Q: What does DFT (r2SCAN) give for monoclinic AgInO8Te2 (space group C2/m, #12) (biaxial ε∥ = +1.5%, (001) plane)?
A: The mean atomic volume is 16 Å³ per atom.

Task: estimate the DFT (r2SCAN) result for monoclinic Al3Ga4N5P2 (space group Cm, #8).
Answer: formation energy per atom -0.7 eV atom⁻¹

Task: estimate the HISS result for orthorhombic Pb2Si3Sn3 (space group Amm2, #38).
Answer: theoretical bandgap energy 0.0 eV

Q: What does MACE-MPA-0 (machine-learned potential) give for hexagonal LaPt5 (space group P6/mmm, #191)?
A: The mean atomic volume is 19 Å³ per atom.
In the lab, it shows a volume of 18.42 Å³/atom (diffraction).

Task: estimate the B1WC result for rhombohedral CdMgO2 (space group R3m, #160).
Answer: theoretical smallest direct gap 1.978 eV

Task: estimate the DFT (r2SCAN) result for rocksalt NTi (remark: without LO-TO splitting).
Answer: maximum zone-center phonon frequency (no LO-TO splitting) 520 cm^-1

Task: estimate the WC result for rhombohedral Br6NaRh (space group R-3, #148).
Answer: C33 45.38 GPa, C44 6.37 GPa, Poisson's ratio (Voigt–Reuss–Hill average) 0.356, aggregate compressional wave velocity VP 2.643 km s⁻¹, speed of sound (shear waves, polycrystal) 1.248 km s⁻¹ and ΘD (elastic) 140.4 K

Task: estimate the rVV10 result for trigonal Ca2In2S5 (space group P-3m1, #164) (biaxial ε∥ = -0.8%, (0001) plane).
Answer: lowest q = 0 optical phonon frequency ν_opt (minus sign if imaginary) 28.91 cm^-1

Q: What does DFT-PBEsol give for Ba2ScHfO6 (space group Fm-3m)?
A: The mean atomic volume is 14 Å³ per atom.

Task: estimate the DFT (r2SCAN) result for rhombohedral AsCl6K2Tl (space group R3, #146) (biaxial ε∥ = -0.8%, (11-20) plane).
Answer: theoretical smallest direct gap 2.475 eV

Q: What does DFT-PBEsol give for tetragonal CuIrLi4 (space group I422, #97)?
A: The mean density of states in a window of roughly ±0.2 eV centred on EF is 0.286 states/eV per atom, the C11 is 38.99 GPa, the C12 is 43.58 GPa, the C13 is 26.13 GPa, the C33 is 170.8 GPa and the C44 is 21.98 GPa.

Task: estimate the PET-OMat-S (machine-learned potential) result for trigonal Pd3Si3Ti2Zr (space group P3m1, #156).
Answer: C44 52.19 GPa, Poisson's ratio (Voigt–Reuss–Hill average) 0.320, aggregate compressional wave velocity VP 5.950 km s⁻¹, speed of sound (shear waves, polycrystal) 3.063 km s⁻¹ and ΘD (elastic) 393.0 K

Task: estimate the DFT-PBEsol result for tetragonal AgAl3As2Te2 (space group P-4m2, #115) (+1.6% (100) biaxial strain, out-of-plane dimension fixed) (remark: without LO-TO splitting).
Answer: maximum zone-center phonon frequency (no LO-TO splitting) 359 cm^-1

Task: estimate the PET-OMat-S (machine-learned potential) result for cubic AgCaH6Rh (space group F-43m, #216) (+1.5% axial strain in the [001] direction).
Answer: E_strain 0.408 meV/atom and applied uniaxial stress (σ > 0 for tension) 0.934 GPa

Task: estimate the PBEsol+DMFT result for cubic NbO (space group Pm-3m, #221) (+0.5% axial strain in the [111] direction).
Answer: long-time d-shell moment in the paramagnet (maximum over sites) 0.095 Bohr magnetons, maximum short-time (τ = 0) d-shell moment 1.582 Bohr magnetons and QP mass enhancement 1.133

Q: What does mBEEF give for rhombohedral Al2InO6Y (space group R-3, #148)?
A: The mean atomic volume is 12 Å³ per atom.

Q: What does EAM (force field) give for Zr6AuAg (space group Pm-3)?
A: The aggregate compressional wave velocity VP is 3.895 km s⁻¹, the speed of sound (shear waves, polycrystal) is 1.389 km s⁻¹ and the ΘD (elastic) is 166.3 K.

Q: What does DFT (LDA) give for trigonal AlAs2NSb2 (space group P3m1, #156) (remark: without LO-TO splitting)?
A: The maximum zone-center phonon frequency (no LO-TO splitting) is 405 cm^-1.

Task: estimate the GFN1-xTB (tight binding) result for tetragonal Si2Sn (space group I41/amd, #141).
Answer: mean atomic volume 25 Å³ per atom

Q: What does DFT (r2SCAN) give for Fr6H2BrCl3 (space group Cm) (remark: doubtful)?
A: The hole conductivity effective mass (directional harmonic mean) is 7.474 m₀.

Q: What does DFT-PBEsol give for trigonal MgS6Se2Zn7 (space group P3m1, #156)?
A: The C13 is 43.28 GPa, the C33 is 132.1 GPa, the C44 is 24.31 GPa, the Poisson's ratio (Voigt–Reuss–Hill average) is 0.318, the aggregate compressional wave velocity VP is 5.118 km s⁻¹ and the speed of sound (shear waves, polycrystal) is 2.644 km s⁻¹.

Q: What does DFT-PBEsol give for Ga5P4As (space group I-4m2)?
A: The C13 is 58.08 GPa, the C33 is 128.9 GPa, the C44 is 64.85 GPa, the Poisson's ratio (Voigt–Reuss–Hill average) is 0.243, the Vickers hardness (empirical model) is 7.706 GPa and the aggregate compressional wave velocity VP is 5.829 km s⁻¹.

Task: estimate the r²SCAN+SOC result for orthorhombic Al3C2GaO2 (space group Fmm2, #42) (-0.8% axial strain in the [010] direction).
Answer: mean atomic volume 11 Å³ per atom

Q: What does EAM (force field) give for trigonal Ta5W (space group P-3m1, #164) (under 16 GPa pressure)?
A: The lowest q = 0 optical phonon frequency ν_opt (minus sign if imaginary) is 90.53 cm^-1.